First-principles data

crystal & space group & case & theory & result & experimental value \\
\hline
1T-SnSe2 & - & 2D sheet, 4 monolayers & PBE+D3(BJ) & average nearest-neighbour interatomic distance 2.728 Å; distance between the outermost atomic planes 21.22 Å; mean interlayer distance 6.009 Å & - \\
Na2Li2TeSe & R3m & Zn substituting for Na (next to 6 Li, 1 Se and 3 Te), 12.5% Zn & revPBE & calculated largest spacing between adjacent energy levels near the Fermi level 1.413 eV; calculated energy of the lowest unoccupied state relative to the highest occupied state 0.000 eV & - \\
Cu(110) surface & Fm-3m & film thickness 5.0 Å & revPBE & specific surface energy 1.79 J/m^2 & Cu (Fm-3m): mean surface energy = 1.72 J/m² (polycrystal) \\
HfNI & R-3m & - & PBE+D3(BJ) & length of lattice vector a 3.674 Å; c-axis length 31.20 Å; density 8.726 g/cm^3; average nearest-neighbour interatomic distance 2.441 Å; mean interlayer distance 10.40 Å & a = 3.689, c = 31.329 Å (single crystal, single-crystal X-ray diffraction) \\